Simulation summary

[hybrid DFT (HSE06)] L12 Pt₃Ge (Pm3̄m): V/N = 15 Å^3/atom
[DFT (r2SCAN)] Ni₃Sn (P6₃/mmc), at 4 GPa: V/N = 12 Å^3/atom; vs expt.: Ni3Sn (P63/mmc) at ambient pressure: volume 12.89 Å³/atom (diffraction)
[r²SCAN+D3(BJ)] nickel disulfide (P6₃mc), under uniaxial strain of -1.2% in the [112̄0] direction: V/N = 16 Å^3/atom; vs expt.: unstrained NiS2 (Pa-3): volume 15.24 Å³/atom (135 K, diffraction)
[SevenNet-l3i5 (machine-learned potential)] ordered Mg₀.₅Zn₀.₅O (I4₁/amd): V/N = 10 Å^3/atom
[MACE-MPA-0 (machine-learned potential)] Ta₁₂Os₃Ru (I4/mmm): V/N = 17 Å^3/atom
[MS-B86bl] Re5Si (Cmmm): V/N = 14 Å^3/atom
[rev-vdW-DF2] HfZr₂PtSe₈ (P2/m): V/N = 24 Å^3/atom
[DFT (LDA)] C₁₄H₁₂N₂O₄ (P1̄), at 6 GPa: V/N = 7 Å^3/atom; vs expt.: C14H12N2O4 (P-1) at ambient pressure: volume 9.71 Å³/atom (173 K, diffraction)